crystal	symmetry	theory	mean static permittivity	mean polar phonon [meV]	mean phonon [meV]	experiment
Cd3ZnS4	P-43m, cubic	r2SCAN	9.1	37	22	-
cubic zinc indium sulfide	Fd-3m, cubic	r2SCAN	13.1	39	24	-
aluminate sodalite Cd4Al6O12Te	-	r2SCAN	7.0	49	50	-
Ba2PdHfO6	Fm-3m, cubic	r2SCAN	22.6	64	38	-
RbNbTe2	P-6m2, hexagonal	r2SCAN	14.1	15	16	-
MgHg2CdS4	I-42m, tetragonal	r2SCAN	13.5	24	22	-
chalcopyrite AgGaSe2	I-42d	r2SCAN	10.6	25	17	static permittivity 10.48 (along c)
InGa3N4	Cm, monoclinic	r2SCAN	10.8	84	49	-
zinc-blende CdSe	F-43m	r2SCAN	9.9	26	15	CdSe (P63mc): static permittivity 9.53 (300 K, for shear acoustic mode)
CuAu-ordered CuInS2	P-4m2	r2SCAN	12.2	33	23	CuInS2 (I-42d): static permittivity 10.2 (4.2 K, exciton series in photoluminescence)
HgCd3S4	P-43m, cubic	r2SCAN	11.6	27	21	-
chalcopyrite magnesium silicon phosphide	-	r2SCAN	10.1	55	37	-
GaAlP2	R3m, rhombohedral	r2SCAN	10.5	54	35	-
cadmium tin phosphide chalcopyrite	-	r2SCAN	13.3	39	25	static permittivity 11.8 (chalcopyrite, 300 K, unpolarized, infrared)
zinc metagermanate ilmenite	-	r2SCAN	13.5	72	49	-
MgBe2Se3	Cc, monoclinic	r2SCAN	7.7	55	34	-